Simulation summary

Formula & Space group & System & Method & Volume per atom [Å³ per atom] & expt. \\
\hline
potassium hexafluoroniobate & Cmcm, no. 63 & - & DFT (PBE) & 27.5 & KNbF6 (P-4c2): volume 16.85 Å³/atom (diffraction) \\
BiKS₄Th & Pmc2₁, no. 26 & - & r²SCAN+rVV10 & 27.3 & - \\
AgCaF₄ & I4/mcm, no. 140 & - & DFT (r2SCAN) & 13.7 & - \\
Ag₂RaSnTe₄ & I222, no. 23 & - & r²SCAN+rVV10 & 34.7 & - \\
Ta3Fe5B2 & P4/mbm & - & DFT (r2SCAN) & 11.3 & - \\
fluorite-type cobalt disilicide & - & - & DFT (r2SCAN) & 12.5 & volume 12.87 Å³/atom (diffraction) \\
CaO₄Pd₂ & Cmcm, no. 63 & non-spin-polarized & DFT (PBE) & 11.8 & - \\
gadolinium borate & Pnma, no. 62 & - & DFT (PBE) & 11.4 & GdBO3 (P63/mmc): volume 12.60 Å³/atom (diffraction) \\